{"compound": "high-temperature GeS₂", "system": "on the r2SCAN+rVV10 structure", "method": "an optimally tuned hybrid with spin-orbit coupling", "calculated minimum direct band gap [eV]": 4.27}
{"compound": "BiCu3S3", "space_group": "P212121", "system": "on the r2SCAN structure", "method": "an optimally tuned hybrid with spin-orbit coupling", "calculated minimum direct band gap [eV]": 1.50, "expt.": "BiCu3S3 (P212121): smallest direct gap 1.18 eV (film, 80 K, optical absorption onset)"}
{"compound": "MnGeP₂", "space_group": "I-42d", "method": "r²SCAN+rVV10", "cell length a [angstrom]": 5.560, "cell parameter along the c axis [angstrom]": 10.536}
{"compound": "K₂SiO₃", "space_group": "P2₁/c", "method": "MS2", "calculated energy gap [eV]": 4.27}
{"compound": "V₂ZnBa₂O₈", "space_group": "P2₁/c", "system": "on the r2SCAN structure", "method": "PBEsol with its own U and V", "calculated energy gap [eV]": 4.28}
{"compound": "wolframite InTaO4", "space_group": "P2/c", "method": "HSEsol", "ΔH_f [eV per atom]": -2.52}
{"compound": "Be2(BO3)(OH)", "space_group": "Pbca", "method": "HSE06", "remark": "of the electrons alone, at long wavelengths", "real part of the refractive index": 1.57, "optical birefringence": 0.0729, "expt.": "refractive index 1.591 (hambergite, at 589 nm, single tabulated index), size of the birefringence 0.072 (hambergite, single crystal, at 589 nm, natural mineral)"}
{"compound": "tetragonal CsO₂", "method": "SCAN", "spin contribution to the O magnetic moment [μ_B]": 0.32}
{"compound": "ThOTe", "space_group": "P4/nmm", "system": "on the r2SCAN structure", "method": "HISS", "remark": "it relaxed far from the starting structure", "calculated energy gap [eV]": 1.74, "expt.": "optical gap 1.45 eV (at an unstated temperature, by optical absorption, on a single crystal)"}
{"compound": "NaAsSe₂", "space_group": "Pbca", "method": "vdW-DF2", "ΔH_f [eV per atom]": -0.60}
{"compound": "Li₃BO₃", "space_group": "P2₁/c", "method": "HSE06+D3", "remark": "of the electrons alone, at long wavelengths", "real part of the refractive index": 1.58, "optical birefringence": 0.0670}
{"compound": "full-Heusler SnMnNi₂", "method": "r²SCANh", "net magnetization [Bohr magnetons per atom]": 1.17, "expt.": "saturation moment per atom 1.012 μB (saturation magnetisation)"}